Calculated properties

DFT-PBEsol gives YTiSn (P4/nmm) a shear modulus (Hill average) of 37.28 GPa, a Young's modulus (Hill average) of 97.35 GPa, an elastic constant C11 of 110.9 GPa, an elastic constant C12 of 84.73 GPa, an elastic constant C13 of 50.20 GPa and an elastic constant C33 of 160.0 GPa.
DFT-PBEsol gives Cd2TeSe (Cm) a shear modulus (Hill average) of 13.94 GPa, a Young's modulus (Hill average) of 37.96 GPa, a highest zone-centre vibration of the computed cell of 174.6 cm⁻¹, an energy of mixing from CdSe and CdTe in the P63mc structure of 14.01 meV/atom, a Poisson's ratio (Hill average) of 0.362 and a longitudinal speed of sound in a polycrystal of 3.344 km/s.
DFT-PBE gives AlB$_2$P$_3$ (Imm2) a shear modulus (Hill average) of 93.81 GPa, a Young's modulus (Hill average) of 225.0 GPa, a highest zone-centre vibration of the computed cell of 717.6 cm⁻¹, a Poisson's ratio (Hill average) of 0.199, a Vickers hardness (empirical estimate) of 14.16 GPa and a longitudinal speed of sound in a polycrystal of 9.589 km/s.
DFT-PBEsol predicts that CaZn2As2 (P-3m1) has a shear modulus (Hill average) of 35.24 GPa, a Young's modulus (Hill average) of 89.38 GPa, an elastic constant C11 of 133.0 GPa, an elastic constant C12 of 39.54 GPa and an elastic constant C13 of 31.48 GPa.
PET-OMAD-S (machine-learned potential) predicts that Hg$_3$STe$_2$ (I$\bar{4}$m2) has a shear modulus (Hill average) of 12.20 GPa, a Young's modulus (Hill average) of 33.55 GPa, an elastic constant C11 of 70.04 GPa, an elastic constant C12 of 25.25 GPa, an elastic constant C13 of 40.00 GPa and an elastic constant C33 of 52.81 GPa.
In experiments on BeO (P63mc), the shear modulus is 161.8 GPa (polycrystal, 298 K), the Young's modulus is 345 GPa (sintered ceramic) and the longitudinal speed of sound is 11636 m/s (ceramic, 99.5% pure, density 2.86 g/cm3, goniometric acoustic velocity). In experiments on BeO (hexagonal, P63mc), the Poisson's ratio is 0.26 (ceramic, 99.5% pure). DFT-PBEsol predicts that β-BeO has a shear modulus (Hill average) of 128.0 GPa, a Young's modulus (Hill average) of 318.2 GPa, an energy relative to the wurtzite structure of 18.84 meV/atom, a Poisson's ratio (Hill average) of 0.243 and a longitudinal speed of sound in a polycrystal of 11.39 km/s.
DFT-PBEsol predicts that AlInN$_2$ (I$\bar{4}$2d) has a shear modulus (Hill average) of 82.59 GPa, a Young's modulus (Hill average) of 212.7 GPa, an elastic constant C11 of 233.4 GPa, an elastic constant C12 of 135.1 GPa and an elastic constant C13 of 136.4 GPa.
DFT-PBEsol gives Cd$_3$ZnO$_4$ (Pm$\bar{3}$m) a shear modulus (Hill average) of 51.62 GPa, a Young's modulus (Hill average) of 139.2 GPa, a highest zone-centre vibration of the computed cell of 422.8 cm⁻¹, a Poisson's ratio (Hill average) of 0.348, a longitudinal speed of sound in a polycrystal of 5.319 km/s and a transverse speed of sound in a polycrystal of 2.567 km/s.
In the lab, ZnTe (F-43m) shows a shear modulus of 23 GPa (polycrystal, 298 K), a Young's modulus of 61.1 GPa, a C11 of 71 GPa (sphalerite, single crystal), a C12 of 40.7 GPa (cubic) and a C44 of 31.15 GPa (cubic, single crystal, 298 K). DFT-PBEsol gives ZnTe (F-43m) a shear modulus (Hill average) of 24.15 GPa, a Young's modulus (Hill average) of 62.75 GPa, an elastic constant C11 of 72.97 GPa, an elastic constant C12 of 41.64 GPa and an elastic constant C44 of 32.29 GPa.
DFT-PBEsol predicts that Cd2HgSSe2 (I-4m2) has a shear modulus (Hill average) of 15.34 GPa, a Young's modulus (Hill average) of 42.10 GPa, an elastic constant C11 of 81.16 GPa, an elastic constant C12 of 35.34 GPa, an elastic constant C13 of 49.12 GPa and an elastic constant C33 of 65.51 GPa.
DFT-PBE gives Na$_3$KCl$_4$ (Pm$\bar{3}$m) a shear modulus (Hill average) of 12.53 GPa, a Young's modulus (Hill average) of 31.54 GPa, a highest zone-centre vibration of the computed cell of 226.6 cm⁻¹, an energy of mixing from NaCl and KCl in the Fm-3m structure of 40.85 meV/atom, a Poisson's ratio (Hill average) of 0.258 and a longitudinal speed of sound in a polycrystal of 4.375 km/s.
PET-OMAD-S (machine-learned potential) predicts that Na$_2$O (Fm$\bar{3}$m) (at 5 GPa) has a shear modulus (Hill average) of 35.34 GPa, a Young's modulus (Hill average) of 90.34 GPa, an elastic constant C11 of 128.8 GPa, an elastic constant C12 of 37.35 GPa, an elastic constant C44 of 29.71 GPa and a Poisson's ratio (Hill average) of 0.278.
PET-OMAD-S (machine-learned potential) gives rock-salt ScS (Fm-3m) a shear modulus (Hill average) of 58.34 GPa, a Young's modulus (Hill average) of 147.7 GPa, an elastic constant C11 of 267.6 GPa, an elastic constant C12 of 23.76 GPa, an elastic constant C44 of 33.85 GPa and a Poisson's ratio (Hill average) of 0.266.
Measurements on InP (F-43m) find a shear modulus of 34.3 GPa (isotropic average of measured elastic constants) and a Young's modulus of 89 GPa. DFT-PBEsol gives wurtzite InP (P63mc) a shear modulus (Hill average) of 31.97 GPa, a Young's modulus (Hill average) of 82.67 GPa, an elastic constant C11 of 112.9 GPa, an elastic constant C12 of 48.99 GPa and an elastic constant C13 of 36.43 GPa.
PET-OMAD-S (machine-learned potential) gives AlNaSi (P4/nmm) (at 4 GPa) a shear modulus (Hill average) of 27.67 GPa, a Young's modulus (Hill average) of 71.40 GPa, an elastic constant C11 of 103.2 GPa, an elastic constant C12 of 47.59 GPa, an elastic constant C13 of 29.64 GPa and an elastic constant C33 of 93.46 GPa.
PET-OMAD-S (machine-learned potential) predicts that ZnHgBeTe$_3$ (P3m1) has a shear modulus (Hill average) of 17.81 GPa, a Young's modulus (Hill average) of 47.47 GPa, an elastic constant C11 of 71.04 GPa, an elastic constant C12 of 30.97 GPa, an elastic constant C13 of 32.33 GPa and an elastic constant C33 of 96.93 GPa.
GFN1-xTB (tight binding) gives Cu3AgI4 (P-43m) a shear modulus (Hill average) of 14.60 GPa, a Young's modulus (Hill average) of 39.94 GPa, an energy of mixing from CuI and AgI in the F-43m structure of -3.990 meV/atom, a Poisson's ratio (Hill average) of 0.368, a longitudinal speed of sound in a polycrystal of 3.606 km/s and a transverse speed of sound in a polycrystal of 1.648 km/s.
PET-OMAD-S (machine-learned potential) gives Cs$_3$BrCl$_2$ (P$\bar{3}$m1) a shear modulus (Hill average) of 9.48 GPa, a Young's modulus (Hill average) of 23.96 GPa, a highest zone-centre vibration of the computed cell of 101.8 cm⁻¹, an energy of mixing from CsCl and CsBr in the Pm-3m structure of 5.638 meV/atom, a Poisson's ratio (Hill average) of 0.264 and a longitudinal speed of sound in a polycrystal of 2.613 km/s.
As measured, F2Pb (Fm-3m) has a shear modulus of 22.7 GPa (β), a Young's modulus of 60.6 GPa (β), a C11 of 88.8 GPa (fluorite, single crystal), a C12 of 47.1 GPa (at room temperature), a C44 of 20.8 GPa (at room temperature, on a single crystal) and a Poisson's ratio of 0.334 (fluorite, single crystal, 298 K, Hill average of single-crystal constants, resonance). PET-OMAD-S (machine-learned potential) predicts that F$_2$Pb (Fm$\bar{3}$m) has a shear modulus (Hill average) of 19.09 GPa, a Young's modulus (Hill average) of 52.33 GPa, an elastic constant C11 of 95.65 GPa, an elastic constant C12 of 53.61 GPa, an elastic constant C44 of 17.90 GPa and a Poisson's ratio (Hill average) of 0.371.
Experiment gives Cr (Im-3m) at ambient pressure a shear modulus of 115 GPa (handbook value) and a Young's modulus of 279 GPa (293 K). Experiment gives Cr (bcc, Im-3m) at ambient pressure a C11 of 350 GPa (single crystal, 298 K), a C12 of 67.8 GPa (single crystal, 298 K), a C44 of 100.8 GPa (single crystal, 298 K, adiabatic) and a Poisson's ratio of 0.21. PET-OMAD-S (machine-learned potential) predicts that Cr (Im-3m) (at 2 GPa) has a shear modulus (Hill average) of 95.47 GPa, a Young's modulus (Hill average) of 254.7 GPa, an elastic constant C11 of 442.1 GPa, an elastic constant C12 of 162.4 GPa, an elastic constant C44 of 73.62 GPa and a Poisson's ratio (Hill average) of 0.334.
PET-OMAD-S (machine-learned potential) predicts that KRbTe (F$\bar{4}$3m) has a shear modulus (Hill average) of 6.17 GPa, a Young's modulus (Hill average) of 15.80 GPa, a highest zone-centre vibration of the computed cell of 94.27 cm⁻¹, an energy of mixing from K2Te and Rb2Te in the Fm-3m structure of 6.147 meV/atom, a Poisson's ratio (Hill average) of 0.280 and a longitudinal speed of sound in a polycrystal of 2.615 km/s.
In the lab, Ge (Fd-3m) at ambient pressure shows a shear modulus of 54.8 GPa, a Young's modulus of 130 GPa and a Poisson's ratio of 0.278 (close to -s12/s11, cube-axis value). In the lab, Ge (diamond, Fd-3m) at ambient pressure shows a C11 of 129 GPa, a C12 of 47.9 GPa (single crystal) and a C44 of 67.7 GPa (single crystal, 300 K). DFT-PBEsol predicts that Ge-I (at 1 GPa) has a shear modulus (Hill average) of 49.32 GPa, a Young's modulus (Hill average) of 120.7 GPa, an elastic constant C11 of 120.7 GPa, an elastic constant C12 of 48.73 GPa, an elastic constant C44 of 60.93 GPa and a Poisson's ratio (Hill average) of 0.223.
PBE+D3(BJ) predicts that B$_2$NP (Cm) (+0.75% [010] uniaxial strain) has a shear modulus (Hill average) of 113.3 GPa, a Young's modulus (Hill average) of 283.0 GPa, an energy relative to the unstrained cell of 0.842 meV/atom, a uniaxial stress, positive in tension of 3.858 GPa and a Poisson's ratio (Hill average) of 0.249.
In experiments on ZnS (F-43m), the shear modulus is 33 GPa (cubic, polycrystal, 293 K, isotropic average from single-crystal data), the Young's modulus is 74.5 GPa (Cleartran grade), the C11 is 98.1 GPa (zinc blende), the C12 is 65 GPa (sphalerite, single crystal, 298 K) and the C44 is 46.1 GPa (zincblende, 300 K). DFT-PBEsol predicts that zinc-blende ZnS has a shear modulus (Hill average) of 34.55 GPa, a Young's modulus (Hill average) of 90.60 GPa, an elastic constant C11 of 107.9 GPa, an elastic constant C12 of 66.09 GPa and an elastic constant C44 of 48.40 GPa.